{"compound": "BaZnTiSe4", "space_group": "P4/nbm", "method": "GGA-PBEsol", "remark": "without LO-TO splitting", "highest phonon wavenumber at q = 0 (without LO–TO splitting) [cm^-1]": 349}
{"compound": "fluorite-type PtIn2", "method": "GGA-PBEsol", "remark": "without LO-TO splitting", "highest phonon wavenumber at q = 0 (without LO–TO splitting) [cm^-1]": 139}
{"compound": "CaCdGa3", "space_group": "I-4m2", "method": "r²SCAN", "remark": "without LO-TO splitting", "highest phonon wavenumber at q = 0 (without LO–TO splitting) [cm^-1]": 247}
{"compound": "TaTi2SiC4", "space_group": "P3m1", "system": "at 4.5 GPa", "method": "HSE", "remark": "without LO-TO splitting", "highest phonon wavenumber at q = 0 (without LO–TO splitting) [cm^-1]": 776}
{"compound": "Hf3ZrS8", "space_group": "P2/m", "method": "r²SCAN", "remark": "without LO-TO splitting", "highest phonon wavenumber at q = 0 (without LO–TO splitting) [cm^-1]": 412}
{"compound": "ScCdPd4", "space_group": "F-43m", "system": "using the ScCdNi4 cell parameters", "method": "r²SCAN", "remark": "without LO-TO splitting", "highest phonon wavenumber at q = 0 (without LO–TO splitting) [cm^-1]": 508}
{"compound": "Ti2ZnGe3", "space_group": "Amm2", "system": "(100)-plane biaxial strain: +2%", "method": "r²SCAN", "remark": "without LO-TO splitting", "highest phonon wavenumber at q = 0 (without LO–TO splitting) [cm^-1]": 301}
{"compound": "27R-SiC", "space_group": "R3m", "system": "+1.5% uniaxial strain along [1-100]", "method": "MEAM (force field)", "remark": "without LO-TO splitting", "highest phonon wavenumber at q = 0 (without LO–TO splitting) [cm^-1]": 1197, "expt.": "unstrained SiC (3-layer polytype, F-43m): highest zone-centre phonon = 795 cm⁻¹ (Raman)"}